HSE gives an ultrathin sheet of Hf₂TiS₆ (space group C2/m, no. 12) (1L) an electron affinity of 5.27 eV.

GGA-PBE predicts that the (11-20) surface plane of SiGe (space group P-6m2, no. 187) (5.9 Å film with H-terminated surfaces) (remark: doubtful: it includes the strain energy of another functional's geometry) has a surface energy relative to the bulk and H2 molecules of 0.244 J/m².

HSE gives Sb₃As₅ (space group R3m, no. 160) a calculated band gap of 0.00 eV.

GGA-PBE gives neutral interstitial O (Oᵢ) in half-Heusler GdPtBi (24-atom cell, μ_i = μ_i(pure element)) a formation energy of -1.74 eV.

PBE+D3(BJ) gives Ga2TeSe (space group P63mc) a volume of 27.3 Å³/atom.

PET-OMat-S (machine-learned potential) gives TiVO₄ (space group Cmmm, no. 65) a volume of 10.5 Å³/atom.

r²SCAN predicts that the (10-10) surface plane of NiAs-type chromium monotelluride (space group P6₃/mmc, no. 194) (14.0 Å thin film) (remark: doubtful: it includes the strain energy of another functional's geometry) has a surface energy of 0.39 J/m2.

PET-OMat-S+D3(BJ) (machine-learned potential) predicts that Br substituting for Se (Br_Se) in Li₃PSeS₃ (space group Cm, no. 8) (substituted fraction x = 1/8) has a substitution energy of -0.42 eV.

GGA-PBEsol predicts that the (110) surface plane of fct PtFe (5.7 Å thin film) has a density of states within about 0.2 eV of the Fermi level of 1.008 states/eV per atom, a spin polarisation near the Fermi level of -51.33 % and a largest spin moment on one atom of 3.135 μB.

GGA-PBE predicts that SiSn (space group Fm-3m) has a volume of 22.6 Å³/atom.

GGA-PBE predicts that strontium zirconate (space group Imma, no. 74) has a volume of 14.2 Å³/atom. As measured, SrZrO3 (Pnma) has a volume of 13.79 Å³/atom (diffraction).

r²SCAN predicts that the (10-10) surface plane of CoPd (space group P-3m1, no. 164) (6.8 Å thin film) has a magnetic moment of 1.13 μB/atom.

vdW-DF-cx predicts that Ti3Co2NiSi2Ge (space group Pm) (remark: doubtful: it includes the strain energy of another functional's geometry) has an energy of mixing from Ti3Co2NiSi3 and Ti3Co2NiGe3 in the Amm2 structure of -8.333 meV/atom.

GGA-PBEsol gives a neutral vacancy on the N sublattice (V_N) (site 1 of 8) in Sn₂GeSi₃N₈ (space group Pm, no. 6) (28-atom cell, μ_i = μ_i(pure element)) a formation energy of 3.14 eV.

r²SCAN predicts that the (010) surface plane of Ga₂AlPAs₂ (space group Imm2, no. 44) (11.9 Å thin film) has an ionization potential of 5.46 eV.

GGA-PBE predicts that the (100) surface of Cr3B4 (space group Immm) (7.3 Å film) (remark: doubtful) has a density of states within about 0.2 eV of the Fermi level of 0.772 states/eV per atom.

HSEsol predicts that the (010) surface of Sc4AlN5 (space group Immm) (8.9 Å film) has an ionization potential of 4.24 eV.

GGA-PBEsol predicts that zincblende indium antimonide has a volume of 34.7 Å³/atom. As measured, it has a volume of 33.98 Å³/atom (diffraction).

PBE+D3(BJ) predicts that the (10-10) surface plane of In₃AlGa₂P₃As₃ (space group P31m, no. 157) (18.5 Å thin film) has an electron affinity of 3.92 eV.

GGA-PBE gives a neutral Zn vacancy in MgZnO2 (space group P3m1) (36-atom cell) a net spin moment of the cell of 2 μB and a largest spin moment on one atom of 0.268 μB.

optB86b-vdW predicts that the (110) surface of Pt2Mo-type VNi2 (space group Immm) (10.2 Å film) has a density of states within about 0.2 eV of the Fermi level of 0.918 states/eV per atom.

GGA-PBEsol gives a neutral N interstitial in dhcp Al (space group P63/mmc) (48-atom cell, from the pure elements) (remark: doubtful: it includes the strain energy of another functional's geometry) a formation energy of -0.90 eV.

HSE06@PBE predicts that tantalum pentoxide (space group Pmmn, no. 59) has a calculated smallest direct gap of 4.703 eV. Measurements on Ta2O5 (Amm2) find a band gap of 4.0 eV (powder, diffuse reflectance).

GGA-PBEsol gives the (0001) surface plane of ScCd₃ (space group P6₃/mmc, no. 194) (4.8 Å thin film) a surface energy of 0.95 J/m2.

MACE-MPA-0 (machine-learned potential) gives the (101) surface of Ni2TlSe2 (space group I4/mmm) (11.0 Å film) a surface energy of 0.22 J/m2.

r²SCAN gives the (010) surface plane of Be₂CdZnTe₃Se (space group Cm, no. 8) (6.2 Å thin film) a calculated smallest direct gap of 2.081 eV.

GGA-PBE predicts that neutral interstitial H (Hᵢ) in AlB2-type titanium diboride (24-site supercell) has a density of states within about 0.4 eV of the Fermi level of 0.169 states/eV per atom.

PET-MAD-S 1.6 (machine-learned potential) predicts that In₂Ga₄N₃As₃ (space group Cm, no. 8) has a formation energy of -0.09 eV/atom.

PET-OMat-S (machine-learned potential) gives Si substituting for Sn in SrAlSnH (space group P3m1) (1 in 9) a substitution energy of 0.19 eV.

r²SCAN gives F substituting for O (F_O) (site 3 of 3) in titanium dioxide (space group C222₁, no. 20) (substituted fraction x = 1/24) (remark: doubtful: it includes the strain energy of another functional's geometry) a substitution energy of 0.73 eV.

HSE06@PBE gives the (101) surface plane of defect stannite zinc thiogallate (18.6 Å thin film) an electron affinity of 4.06 eV.

WC gives NiAg₃ (space group Pm-3m, no. 221) (remark: doubtful) a density of states within about 0.2 eV of the Fermi level of 0.565 states/eV per atom.